{"compound": "fluorite-type cobalt disilicide", "system": "-3% uniaxial deformation along [001]", "observed": "unstrained CoSi2 (Fm-3m): resistivity 15 μΩ cm (single crystal, 298 K, high residual resistivity from defects)", "method": "DFT (PBEsol)", "resistivity at 300 K [μΩ cm]": 9.2}
{"compound": "rhombohedral molybdenum diboride", "observed": "MoB2 (phase not stated): resistivity 45 μΩ cm (293 K)", "method": "DFT (PBEsol)", "resistivity at 300 K [μΩ cm]": 9.4}
{"compound": "kotulskite (palladium monotelluride)", "observed": "resistivity 61.7 μΩ cm (NiAs-type hexagonal, single crystal, 300 K, four-probe resistivity)", "method": "DFT (r2SCAN)", "resistivity at 300 K [μΩ cm]": 27.2}
{"compound": "TiCuAl2", "space_group": "P-6m2", "method": "DFT (PBEsol)", "remark": "doubtful", "resistivity at 300 K [μΩ cm]": 18.5}
{"compound": "rubidium", "space_group": "Fm-3m", "observed": "Rb (Im-3m): resistivity 12.5 μΩ cm (DC)", "method": "DFT (r2SCAN)", "resistivity at 300 K [μΩ cm]": 4.5}
{"compound": "B2 PdCu", "observed": "resistivity 5.48 μΩ cm (polycrystal, 295 K, resistometry)", "method": "DFT (PBEsol)", "remark": "doubtful", "resistivity at 300 K [μΩ cm]": 4.4}
{"compound": "NaIn", "space_group": "Fd-3m", "method": "DFT (PBEsol)", "remark": "doubtful", "resistivity at 300 K [μΩ cm]": 25.6}
{"compound": "Ti2CN", "space_group": "P4/mmm", "system": "1 + 1 superlattice", "method": "DFT (r2SCAN)", "resistivity at 300 K [μΩ cm]": 15.6}
{"compound": "RuTi", "space_group": "Pm-3m", "system": "at the lattice parameters of RuAl", "method": "DFT (PBEsol)", "resistivity at 300 K [μΩ cm]": 4.1}
{"compound": "ditantalum silicide", "space_group": "I4/mcm", "observed": "resistivity 124 μΩ cm (293 K)", "method": "DFT (PBEsol)", "resistivity at 300 K [μΩ cm]": 37.0}
{"compound": "CrB-type nickel monoboride", "system": "(100)-plane biaxial strain: -2.4%", "observed": "unstrained NiB (Cmcm): resistivity 50 μΩ cm (298 K)", "method": "DFT (PBEsol)", "resistivity at 300 K [μΩ cm]": 9.2}
{"compound": "MoVN2", "space_group": "P-6m2", "method": "DFT (PBEsol)", "resistivity at 300 K [μΩ cm]": 12.9}
{"compound": "IrCu", "space_group": "P-6m2", "method": "DFT (r2SCAN)", "resistivity at 300 K [μΩ cm]": 23.0}
{"compound": "CsCl-type CaPd", "space_group": "Pm-3m", "method": "DFT (PBEsol)", "resistivity at 300 K [μΩ cm]": 7.9}
{"compound": "AlB2-type zirconium diboride", "space_group": "P6/mmm", "system": "+1.6% uniaxial deformation along [11-20], cell otherwise fixed", "observed": "unstrained ZrB2 (AlB2 type, P6/mmm): resistivity 9.2 μΩ cm (293 K)", "method": "DFT (PBEsol)", "resistivity at 300 K [μΩ cm]": 5.2}
{"compound": "InCu2Sb", "space_group": "P-6m2", "method": "DFT (r2SCAN)", "resistivity at 300 K [μΩ cm]": 7.9}
{"compound": "ZrW2", "space_group": "Fd-3m", "system": "(110)-plane biaxial strain: +1%", "method": "DFT (r2SCAN)", "resistivity at 300 K [μΩ cm]": 11.7}
{"compound": "Hf2ZrNbN4", "space_group": "I-4m2", "method": "DFT (PBEsol)", "resistivity at 300 K [μΩ cm]": 28.8}
{"compound": "B2 LuAu", "space_group": "Pm-3m", "system": "+1.5% biaxial strain in the (001) plane", "method": "DFT (r2SCAN)", "resistivity at 300 K [μΩ cm]": 19.0}
{"compound": "TaNbGe", "space_group": "P3m1", "method": "DFT (r2SCAN)", "resistivity at 300 K [μΩ cm]": 24.8}
{"compound": "AlB2-type VB2", "space_group": "P6/mmm", "observed": "resistivity 13 μΩ cm (295 K, handbook value)", "method": "DFT (r2SCAN)", "resistivity at 300 K [μΩ cm]": 8.2}
{"compound": "LaCo2B2", "space_group": "I4/mmm", "system": "+3% uniaxial deformation along [001]", "observed": "unstrained LaCo2B2 (I4/mmm): resistivity 70 μΩ cm (polycrystal, 300 K, DC four-probe)", "method": "DFT (PBEsol)", "resistivity at 300 K [μΩ cm]": 21.9}
{"compound": "CaRh2P2", "space_group": "I4/mmm", "method": "DFT (PBEsol)", "resistivity at 300 K [μΩ cm]": 54.5}
{"compound": "ZnPt", "space_group": "P-6m2", "system": "on the lattice of LiPt", "method": "DFT (PBEsol)", "remark": "doubtful", "resistivity at 300 K [μΩ cm]": 4.9}